Calculated properties

With PBEsol, we obtain for TiSiC₂ in P3m1, No. 156 (-1.5% biaxial strain in the (0001) plane) a lattice parameter along the a axis of 3.131 Å, a length of lattice vector c of 10.67 Å, a ρ_calc of 3.666 g/cc, a ⟨d_NN⟩ of 1.923 Å, a shortest bond length from C to its first coordination sphere of 1.888 Å and a maximum first-shell bond length around carbon of 2.075 Å. With MACE-MPA-0 (machine-learned potential), we obtain for HfSiO₄ in Fmmm, No. 69 an average volume per atom of 24 A^3/atom. Experimentally, HfSiO4 (I41/amd) has a volume of 10.73 Å³/atom (diffraction). With PET-OMat-S (machine-learned potential), we obtain for ScBi2FeO6 in R3 a compression modulus of 103 GPa. Calculations on CoNiGeSi in Pmm2 (+2.4% uniaxial strain along [001], other dimensions held) with PBEsol yield a density of electronic states g(E) within roughly 0.2 eV on either side of the Fermi level of 0.531 states/eV per atom, a mean carrier speed at the Fermi energy of 3.103 10⁵ m/s, a total energy per atom referenced to zero strain of 7.488 meV/atom and a uniaxial stress (+ tensile, − compressive) of 7.993 GPa. Calculations on CrPtS4 in P2/m (+0.75% uniaxial strain along [001]) with PBE yield a magnetic moment of 0.4 μ_B/atom. With AM05, we obtain for CoCu in P4/nmm a density of electronic states g(E) within roughly 0.2 eV on either side of the Fermi level of 0.952 states/eV per atom, a mean carrier speed at the Fermi energy of 3.105 10⁵ m/s, a spin polarization around the Fermi energy of -60.69 % and a largest local spin magnetic moment μ_spin of 1.540 Bohr magnetons. Calculations on TaInS₂ in P-6m2, No. 187 (+0.5% uniaxial strain along [1-100]) with PBEsol yield an average volume per atom of 20 A^3/atom. Calculations on cubic PbTiO₃ (started as Pmmm) with SCAN yield an average volume per atom of 12 A^3/atom. As measured, PbTiO3 (P4mm) has a volume of 12.66 Å³/atom (90 K, diffraction). With LDA, we obtain for ordered AgI₀.₇₅Cl₀.₂₅ in Pm-3m, No. 221 (remark: without LO-TO splitting) a highest Γ-point phonon frequency of 135 cm^-1. Calculations on wurtzite GaAs in P63mc (on the lattice of AlAs) with HSE06 yield a calculated electronic band gap of 1.1 eV. As measured, unstrained GaAs (phase not stated) has a band gap of 1.42 eV (298 K, direct, intrinsic). With PBEsol, we obtain for ordered Na₀.₅Li₀.₅Se in P6₃/mmc, No. 194 (on the lattice of NaLiS2) a ⟨d_NN⟩ of 2.602 Å and an average distance from the Se site to its first coordination shell of 2.463 Å. Calculations on rutile TiO₂ with LDA yield an average volume per atom of 10 A^3/atom. Experimentally, it has a volume of 10.38 Å³/atom (diffraction). With SevenNet-l3i5 (machine-learned potential), we obtain for ordered MgSe₀.₂₅Te₀.₇₅ in P3m1, No. 156 an average volume per atom of 32 A^3/atom. With PBEsol, we obtain for a sheet of Sn2BiNbO6 (+0.8% biaxial strain in its plane) a calculated minimum direct energy gap of 2.785 eV. With PW91, we obtain for Cs₂CuF₆ in Fm-3m, No. 225 (-4.5% biaxial strain in the (001) plane, other dimensions held) a magnetic moment of 0.1 μ_B/atom. With MACE-MPA-0 (machine-learned potential), we obtain for Fe2Co2PtNi in P4mm a Voigt–Reuss–Hill shear modulus of 70.16 GPa, a Young's modulus (Voigt–Reuss–Hill average) of 188.3 GPa, an elastic modulus C11 of 232.6 GPa, an elastic modulus C12 of 165.2 GPa, an elastic modulus C13 of 189.9 GPa and an elastic modulus C33 of 249.8 GPa. With PBEsol, we obtain for a two-dimensional crystal of SrBi₂Te₄ an average in-plane Young's modulus of the sheet of 63.52 N/m. Calculations on ZrP in Fm-3m, No. 225 (at 7.5 GPa) with LDA yield a density of electronic states g(E) within roughly 0.2 eV on either side of the Fermi level of 0.422 states/eV per atom and a mean carrier speed at the Fermi energy of 8.291 10⁵ m/s. Calculations on PbCd2S3 in Imm2 with PBEsol (remark: doubtful) yield a m_h* (harmonic average over directions) of 1.220 mₑ. Calculations on Sb₂S₃ in C2/m, No. 12 with PBE+D3(BJ) yield an average distance from the Sb site to its first coordination shell of 2.696 Å. With LDA, we obtain for GaSb in P4/mmm, No. 123 an average volume per atom of 23 A^3/atom. With rVV10, we obtain for InGa3Te4 in P3m1 (+0.75% uniaxial strain along [1-100]) an average volume per atom of 33 A^3/atom. Calculations on ordered Mo₀.₅W₀.₅S₂ in P-6m2, No. 187 (+1.6% biaxial strain in the (0001) plane, other dimensions held) with GLLB-SC yield an average electron effective mass of 0.68 mₑ. With PBEsol, we obtain for orthorhombic NiGe in Pnma (-0.8% biaxial strain in the (100) plane) an average volume per atom of 13 A^3/atom. Experimentally, unstrained NiGe (Pnma) has a volume of 13.40 Å³/atom (diffraction). With LDA, we obtain for HfSi₃O₈ in P2, No. 3 (+0.75% biaxial strain in the (001) plane) an average electron effective mass of 0.87 mₑ. Calculations on ScGeBi₃Te₇ in P3m1, No. 156 with rev-vdW-DF2 yield an E_f of -0.4 eV atom⁻¹. Calculations on CuC₂N₂Se₂ in P-1, No. 2 (on the lattice of CuC2N2S2) with PBE+D3(BJ) yield a calculated electronic band gap of 0.0 eV. With MS2, we obtain for LaScO3 in P3m1 (on the lattice of LaYO3) a calculated minimum direct energy gap of 3.894 eV. Experiment gives unstrained LaScO3 (Pnma) a band gap of 6.0 eV (onset of optical conductivity). With rev-vdW-DF2, we obtain for hexagonal Ge₂Sb₂Te₅ in P-3m1, No. 164 (+3.6% shear strain between [11-20] and [0001]) a total energy per atom referenced to zero strain of 3.698 meV/atom and a τ of 1.014 GPa. Calculations on ordered PtNiGe₀.₅Si₁.₅ in Pm, No. 6 (-1% uniaxial strain along [100]) with PBEsol yield a density of electronic states g(E) within roughly 0.2 eV on either side of the Fermi level of 0.255 states/eV per atom, a total energy per atom referenced to zero strain of 1.047 meV/atom and a uniaxial stress (+ tensile, − compressive) of -2.230 GPa. With r2SCAN, we obtain for TiNbCo₆ in P4/mmm, No. 123 (+1.5% biaxial strain in the (001) plane) an average volume per atom of 12 A^3/atom. Calculations on ordered Sn₀.₅Ge₀.₅O₂ in Pnc2, No. 30 (-1.5% biaxial strain in the (001) plane) with PBE0@PBE yield a calculated electronic band gap of 4.2 eV.